{"compound": "CuAu-type InGaP₂", "method": "DFT (PBE)", "mean atomic volume [A^3/atom]": 23.5}
{"compound": "rhombohedral perovskite BiAlO₃", "method": "PW91", "mean atomic volume [A^3/atom]": 11.4}
{"compound": "LiSbSe2", "space_group": "R-3m", "method": "DFT (PBEsol)", "elastic tensor component C13 [GPa]": 25.01, "elastic tensor component C33 [GPa]": 61.48, "elastic tensor component C44 [GPa]": 24.23, "Poisson's ratio (Voigt–Reuss–Hill average)": 0.246, "aggregate compressional wave velocity VP [km/s]": 3.842, "polycrystalline shear wave velocity [km/s]": 2.228}
{"compound": "VPtSi", "space_group": "F-43m", "method": "DFT (PBE)", "net magnetic moment μ [Bohr magnetons per atom]": 0.33}
{"compound": "pyrite-type HAlO₂", "system": "+1.6% uniaxial deformation along [001]", "method": "DFT (r2SCAN)", "mean atomic volume [A^3/atom]": 6.8, "measured": "unstrained HAlO2 (Pnma): volume 7.37 Å³/atom (diffraction)"}
{"compound": "L12 ZnPt₃", "system": "in the MnPt₃ lattice", "method": "vdW-DF-C09", "density of states N(E) averaged over approximately EF ± 0.2 eV [states/eV per atom]": 0.846, "mean Fermi velocity ⟨vF⟩ [10⁵ m/s]": 4.531}
{"compound": "Ta₃VO₁₀", "space_group": "Pm", "system": "biaxially strained by +1.6% in the (001) plane, cell otherwise fixed", "method": "DFT (r2SCAN)", "remark": "doubtful", "me* [mₑ]": 2.95}
{"compound": "ZnWO4", "space_group": "P2/c", "method": "DFT (PBE)", "me* [mₑ]": 1.34}
{"compound": "GeSi₁₁", "space_group": "C2", "system": "+1.5% [100]/[010] shear strain", "method": "DFT (PBEsol)", "calculated energy band gap [eV]": 0.37}
{"compound": "SmCo12B6", "space_group": "R-3m", "method": "DFT (PBE)", "lattice parameter a [Å]": 9.403, "lattice parameter c [Å]": 7.418, "measured": "a = 9.47, c = 7.458 Å (SrNi12B6 type)"}
{"compound": "Ca₂Cr₂O₅", "space_group": "Pbam", "system": "biaxially strained by +2% in the (001) plane, cell otherwise fixed", "method": "DFT (PBEsol)", "remark": "not the ground state", "net magnetic moment μ [Bohr magnetons per atom]": 0.67}
{"compound": "IrAl₂", "space_group": "I4/mmm", "method": "DFT (LDA)", "E_form [eV atom⁻¹]": -0.69}
{"compound": "CrAlO2Cl2", "space_group": "Pmm2", "system": "+1.5% uniaxial strain along [010]", "method": "LDA+U", "mean atomic volume [A^3/atom]": 14.8}
{"compound": "Ca₂PCl", "space_group": "P3m1", "method": "DFT (LDA)", "remark": "doubtful: it includes the strain energy of another functional's geometry", "E_form [eV atom⁻¹]": -1.76}
{"compound": "TaC", "space_group": "P63mc", "system": "started as P63mc (form 1)", "method": "DFT (PBEsol)", "E_form [eV atom⁻¹]": -0.04, "measured": "TaC (cubic, Fm-3m): formation enthalpy -143.1 kJ/mol (298 K)"}
{"compound": "Zr2Sn2S7Se", "space_group": "P3m1", "system": "at 2 GPa", "method": "r2SCAN+D3(BJ)", "mean atomic volume [A^3/atom]": 22.1}